First-principles data

crystal & space group & system & method & remark & result & measured \\
\hline
Al3GaPAs3 & Cm, monoclinic & - & PET-OMAD-S (machine-learned potential) & - & mean atomic volume 22.2 A^3/atom & - \\
Sc8Te7S5 & C2, monoclinic & - & DFT (r2SCAN) & - & average nearest-neighbor distance at the 4-coordinate Te site 2.899 angstrom & - \\
magnesium cadmium sulfide (MgCdS2) & P4/mmm, tetragonal & - & SevenNet-0 (machine-learned potential) & without LO-TO splitting & ω_max(Γ) 228 cm^-1 & - \\
ScZrCo4 & F-43m & - & DFT-PBEsol & - & intrinsic resistivity at 300 K 37.3 μΩ-cm & - \\
GaSc2AlN4 & Cm & - & hybrid DFT (HSE06) & - & theoretical density 4.977 g/cm3; mean NN distance 2.105 angstrom; unit-cell parameter a 10.12 angstrom; length of lattice vector b 3.055 angstrom; c 5.304 angstrom; conventional-cell β 99.34 degrees & - \\
cesium gold selenide (CsAuSe3) & C2/c, monoclinic & shear strain of +3.6% between the [001] and [010] directions & DFT-PBEsol & doubtful & average electronic part of the relative permittivity 8.650; orientationally averaged refractive index in the long-wavelength limit 2.941 & - \\
V2Nb2CN3 & Pmm2 & - & DFT (r2SCAN) & - & density of states N(E) averaged over approximately E_F ± 0.2 eV 0.489 states/eV per atom & - \\
Ca4AsTe2Cl & I4/mmm, tetragonal & - & GLLB-SC & - & direction-averaged hole mass m_h (harmonic mean) 0.833 m0 & - \\
MgAs2P2 & P21/c, monoclinic & - & BEEF-vdW & - & transverse wave speed c_T in a polycrystalline solid 2.966 km s⁻¹; Debye temperature Θ_D from the average sound velocity 348.0 K & - \\
Ti4Ta2C3N3 & P3m1, trigonal & - & r2SCAN+SOC & - & mean atomic volume 10.2 A^3/atom & - \\
Co2FeSi & Fm-3m & - & DFT-PBEsol & - & density of states N(E) averaged over approximately E_F ± 0.2 eV 1.181 states/eV per atom; average v_F 2.147 10⁵ m/s; spin polarization near the Fermi level -68.76 %; maximum atom-resolved spin moment 2.723 μ_B & ordered moment = 2.6 μB (L2_1 full Heusler, for Fe, 300 K, XMCD at L2) \\
Zn2CsBO3Cl2 & R32, rhombohedral & biaxial ε_∥ = -0.5%, (0001) plane & DFT (r2SCAN) & - & E_strain 0.351 meV atom⁻¹; average in-plane normal stress (+ tensile, − compressive) -0.484 GPa & - \\
TiGaTa2C4 & P2/m & - & hybrid DFT (HSE06) & - & ΔE_f -0.29 eV per atom & - \\
Mn-Pt compound MnPt7 & Fm-3m, cubic & - & MACE-MPA-0 (machine-learned potential) & not the ground state & speed of sound (longitudinal, polycrystalline) 4.200 km s⁻¹; transverse wave speed c_T in a polycrystalline solid 1.899 km s⁻¹; Debye temperature Θ_D from the average sound velocity 255.8 K & - \\
La2ZrTaGe2 & Immm & - & DFT-PBEsol & - & ΔE_f -0.59 eV per atom & - \\
Hf-Pd-Cu-In compound HfPdCuIn & F-43m, cubic & - & hybrid DFT (HSE06) & - & theoretical energy band gap 0.00 eV & - \\
Ag6S2Se & I4/mmm, tetragonal & - & r2SCAN+D3(BJ) & - & theoretical energy band gap 0.00 eV & - \\
TaLi3S3Te & R3m, rhombohedral & - & hybrid DFT (HSE06) & doubtful & electron effective mass m* 1.31 m0 & - \\
XeF2 & I4/mmm & - & rVV10 & - & wavenumber of the lowest-lying optical phonon at the Brillouin zone centre (negative if imaginary) 129.6 cm^-1 & - \\
magnesium lead sulfide (MgPbS2) & C2/m, monoclinic & - & DFT-PBEsol & - & electron effective mass m* 0.29 m0 & - \\
hafnium niobium carbide (HfNbC2) & P4/mmm, tetragonal & - & PET-OMAD-S (machine-learned potential) & - & compression modulus 254 GPa & - \\
NaSbSe2 & R-3m, rhombohedral & - & DFT (r2SCAN) & without LO-TO splitting & ω_max(Γ) 193 cm^-1 & - \\
tantalum nickel carbide (Ta8Ni3C) & P422, tetragonal & - & DFT-PBEsol & without LO-TO splitting & ω_max(Γ) 356 cm^-1 & - \\
SeOCl2 & P21/m, monoclinic & - & r2SCAN+D3(BJ) & - & theoretical density 2.780 g/cm3; mean NN distance 1.924 angstrom; length of lattice vector b 10.64 angstrom; c 4.406 angstrom; conventional-cell β 93.58 degrees; average distance from the Cl site to the atoms in its nearest-neighbour shell 2.248 angstrom & - \\